[HSE06 with spin-orbit coupling] orthorhombic PdS2 in No. 61, on the r2SCAN+rVV10 structure: computed Eg (direct) = 1.73 eV
[r2SCAN+D4] klockmannite CuSe in No. 194: average volume per atom = 20 A^3/atom; vs measured: volume = 19.31 Å³/atom (diffraction)
[HSE06 hybrid DFT] cotunnite-type CaH2 in No. 62: average volume per atom = 12 A^3/atom; vs measured: volume = 11.98 Å³/atom (diffraction)
[vdW-DF-cx] monoclinic ZrO2 in P21/c: formation energy from the elements = -3.6 eV per atom; vs measured: formation enthalpy = -1100.6 kJ/mol (monoclinic, 298 K)
[mBJ] K4Ge(P2S6)2 in No. 15, on the r2SCAN+rVV10 structure: computed Eg (direct) = 2.94 eV
[revTPSS] rock-salt PbSe in Fm-3m: lattice parameter along the a axis = 6.154 Å; vs measured: a = 6.122 Å (cubic)
[CAM-B3LYP] alpha-Bi2O3, on the r2SCAN structure: computed bandgap = 6.2 eV; vs measured: band gap = 2.8 eV (α, monoclinic)
[rev-vdW-DF2] sillenite-type Bi12SiO20: elastic stiffness coefficient c33 = 125 GPa, elastic stiffness coefficient c44 = 25.8 GPa, elastic stiffness coefficient c66 = 25.8 GPa; vs measured: C44 = 24.7 GPa (cubic, single crystal, 298 K)
[PBE0] Sr3Cr2O8 in No. 166: computed bandgap = 3.1 eV
[DFT (PBE)] CaMn2O4 in Pbcm: computed Eg (direct) = 1.79 eV
[AM05] rock-salt PbTe in No. 225: computed Eg (direct) = 0.72 eV; vs measured: smallest direct gap = 0.32 eV (rocksalt, 300 K, direct)
[HSE06+D3] chalcopyrite AgGaSe2: ε_inf = 6.92; vs measured: electronic permittivity = 6.8 (298 K)